Calculated properties

[PET-OMat-S (machine-learned potential)] Na1 Ni4 Si2 Y1 in P-6m2: K_0 = 62 GPa
[PET-MAD-S 1.6 (machine-learned potential)] ordered Cd0.5Zn0.5Se in Pmc2_1 (remark: without LO-TO splitting): highest phonon wavenumber at q = 0 (without LO–TO splitting) = 213 cm⁻¹
[DFT-PBE] ordered SnS0.5Se0.5, sheet, +1.6% uniaxial strain in its plane, at right angles to a shortest lattice vector: ionization potential (IP) = 4.4 eV
[GFN1-xTB (tight binding)] delta-TiN, +0.8% uniaxial strain along [001]: cell volume per atom = 9 Å³ per atom; vs measured: unstrained TiN (Fm-3m): volume = 9.49 Å³/atom (diffraction)